Compound	Symmetry	Case	measured	Method	Remark	Atomic volume [Å3/atom]
Pb₂SnCa₃Se₆	C2/m	-	-	MS-PBEl	-	28.1
orthorhombic silver aluminium oxide	-	-3.6% biaxial strain in the (001) plane	unstrained AgAlO2 (Pna21): volume = 12.73 Å³/atom (diffraction)	GGA-PBEsol	-	12.1
ordered Sc₀.₂₅In₀.₂₅Al₀.₅N	R3̄m	at 10 GPa	-	PET-OMat-S+D3(BJ) (machine-learned potential)	-	9.7
InAgZr₂	Pmmm	-	-	HISS	-	20.9
ordered Sc₀.₇₅In₀.₂₅N	Cmmm	-	-	LDA	-	11.3
Tl₃Ag₃TeSe₅	Cm	-	-	PET-MAD-S 1.6 (machine-learned potential)	-	24.2
NiTi₂H₂	I4/mmm	-	-	r²SCAN	-	9.6
Al₃PtTi₂	Cmmm	-	-	PET-OMat-S (machine-learned potential)	-	15.6
magnesium titanium trioxide	Pm3̄m	-	MgTiO3 (R-3): volume = 10.25 Å³/atom (diffraction)	AFQMC	-	11.0
KHBr₂	R3̄m	-3.6% uniaxial strain along [1-100]	-	HSE06	-	37.0
Sn₂Mn₂Y	I4/mmm	-	-	PET-OMat-S (machine-learned potential)	not the ground state	21.2
RhLaSi₃	I4mm	-	-	r2SCAN+rVV10+SOC	-	17.9
NaAl2BiO6	R3	-	-	GGA-PBEsol	-	10.5
Cs₂TeSOF₄	Cm	-	-	OFR2	-	21.7
Cd4SSe3	P-43m	-	-	MS0	-	28.1
strontium tin oxide	Imma	-	SrSnO3 (Pnma): volume = 13.13 Å³/atom (diffraction)	PET-MAD-S 1.6 (machine-learned potential)	-	13.3
Ga₄InBAs₆	P3m1	-	-	LDA	-	21.6
GeTe2	I4/mcm	-	-	r²SCAN	-	28.3
BiAgOSe	P4/nmm	+3% biaxial strain in the (110) plane	-	SevenNet-l3i5+D3(BJ) (machine-learned potential)	-	19.4
ordered Mg₀.₂₅Zn₀.₇₅S₀.₅Te₀.₅	C2	-0.8% uniaxial strain along [100]	-	PET-OMat-S (machine-learned potential)	-	25.3
ordered Mg₀.₂₅Cd₀.₅Zn₀.₂₅Se	R3m	-	-	r2SCAN+D4	-	26.3
ordered Hf₀.₅Ti₀.₅Pd₂Al	P6̄m2	-	-	GGA-PBEsol	-	16.1
In4AsPBi2	I-4	+1.5% biaxial strain in the (001) plane	-	r²SCAN	-	32.7
YN	P63/mmc	-	YN (Fm-3m): volume = 14.50 Å³/atom (diffraction)	revPBE0	-	17.1